DFT results

| crystal | symmetry | functional | remark | volume [Å^3/atom] | lab value |
|---|---|---|---|---|---|
| AuIn2 | Fm-3m | r2SCAN+D3 | - | 23.2 | volume 22.91 Å³/atom (diffraction) |
| X2-Y2SiO5 | - | RPBE | - | 14.2 | volume 13.32 Å³/atom (diffraction) |
| spinel LiTi2O4 | Fd-3m, #227 | HSEsol | - | 10.4 | volume 10.55 Å³/atom (diffraction) |
| erbium aluminum oxide Er3Al5O12 | Ia-3d, #230 | r2SCAN+D4 | - | 10.6 | volume 10.72 Å³/atom (102 K, diffraction) |
| YAG (Y3Al5O12) | Ia-3d, #230 | MS2 | - | 10.8 | volume 10.77 Å³/atom (293 K, diffraction) |
| galenobismutite (PbBi2S4) | - | hybrid DFT (HSE06) | it relaxed far from the starting structure | 26.2 | volume 25.19 Å³/atom (diffraction) |
| YbPO4 | I41/amd | B3LYP | - | 11.9 | volume 11.52 Å³/atom (diffraction) |
| lutetium nickel carbide LuNiC2 | Amm2, #38 | DFT-PBEsol | - | 11.2 | - |
| geikielite (MgTiO3) | R-3, #148 | PET-OMATPES (a learned potential that was trained on r2SCAN), at its own relaxed structure and not DFT's | - | 10.2 | volume 10.26 Å³/atom (diffraction) |
| NaClO3 | P213 | revPBE+D3 | - | 14.6 | volume 14.12 Å³/atom (diffraction) |
| orthorhombic V2O5 | Pmmn, #59 | hybrid DFT (HSE06) | - | 13.8 | volume 12.80 Å³/atom (292 K, diffraction) |
| ThRh3 | Pm-3m | MS2 | - | 16.9 | volume 18.17 Å³/atom (diffraction) |
| C15 ZrZn2 | Fd-3m, #227 | rVV10 | - | 17.1 | volume 16.86 Å³/atom (diffraction) |
| La2O2Te | I4/mmm | DFT (r2SCAN) | - | 22.4 | volume 22.13 Å³/atom (diffraction) |
| cubic CsPbCl3 | Pm-3m, #221 | revPBE+D3 | - | 37.1 | volume 35.22 Å³/atom (diffraction) |
| CrB-type PrNi | - | PET-OMat (a learned potential that was trained on PBE), at its own relaxed structure and not DFT's | - | 22.3 | volume 22.06 Å³/atom (diffraction) |